r2SCAN+rVV10 predicts that Ba7Al4Sb9 [Pmmn] has a cell volume per atom of 35 Å^3/atom.
r2SCAN meta-GGA gives tetragonal Ga7PdLa2 [P4mm, tetragonal] a cell volume per atom of 20 Å^3/atom.
HSE06 hybrid DFT predicts that Pb15MgZr16O48 [Imm2] has a cell volume per atom of 14 Å^3/atom.
r2SCAN meta-GGA predicts that orthorhombic NiMn3P2 [Pmc2_1, orthorhombic] has a cell volume per atom of 13 Å^3/atom.
HSE06 hybrid DFT predicts that beta-NbON has a cell volume per atom of 11 Å^3/atom. Experimentally, NbON (P21/c) has a volume of 10.65 Å³/atom (diffraction).
r2SCAN meta-GGA gives Sc5Si6 [Cmcm] a cell volume per atom of 18 Å^3/atom.
r2SCAN meta-GGA predicts that cubic Pd2Zr4N [Fd-3m, cubic] has a cell volume per atom of 17 Å^3/atom.
HSE06 hybrid DFT predicts that monoclinic Cu15Sr8NaO16 [C2/m, monoclinic] has a cell volume per atom of 15 Å^3/atom.